DFT results

Formula & Space group & Case & experiment & Method & Cell volume per atom [Å3/atom] \\
\hline
cubic NaVN$_2$ & Fd$\bar{3}$m & - & - & PET-MAD-S 1.6 (machine-learned potential) & 17.1 \\
orthorhombic TaNb$_2$MoW$_{12}$ & Fmmm & at 12 GPa & - & HSE06 & 15.5 \\
Li2NbVSe4 & P-6m2 & - & - & r²SCAN & 17.7 \\
tetragonal In$_7$P$_5$As$_2$ & I$\bar{4}$m2 & - & - & PET-OMAD-S (machine-learned potential) & 26.2 \\
triclinic C$_8$H$_7$BrO$_2$ & P$\bar{1}$ & at 2 GPa & C8H7BrO2 (P-1) at ambient pressure: volume 10.70 Å³/atom (173 K, diffraction) & HSE06+D3(BJ) & 9.4 \\
tetragonal MgCuSTe & P4/mmm & at 1.5 GPa & - & SCAN & 19.2 \\
rhombohedral Sb$_2$S$_2$Se & R3m & - & - & PET-OMAD-S+D3(BJ) (machine-learned potential) & 23.1 \\
rhombohedral MgZn$_6$S$_7$ & R3m & - & - & r²SCAN & 20.0 \\
rhombohedral K$_3$RbCdP$_2$ & R3m & - & - & PET-MAD-S 1.6 (machine-learned potential) & 37.2 \\
orthorhombic GaAl$_2$BP$_4$ & Imm2 & - & - & PET-OMat-S (machine-learned potential) & 18.6 \\
tetragonal CdS & P4$_2$/mnm & - & CdS (F-43m): volume 24.81 Å³/atom (diffraction) & PBEsol & 26.1 \\
HgAsN & P3m1 & - & - & LDA & 16.3 \\
rock-salt PbTe & - & - & volume 33.61 Å³/atom (298 K, diffraction) & HISS & 34.3 \\
pyrochlore Y$_2$Ru$_2$O$_7$ & - & uniaxial strain ∥ [001]: -1.5% & - & PET-OMat-S (machine-learned potential) & 12.0 \\
monoclinic In$_8$Pb$_2$AsP$_3$ & Pm & - & - & LDA & 23.7 \\
Mo2ZrSe5Te & P3m1 & - & - & rev-vdW-DF2 & 22.2 \\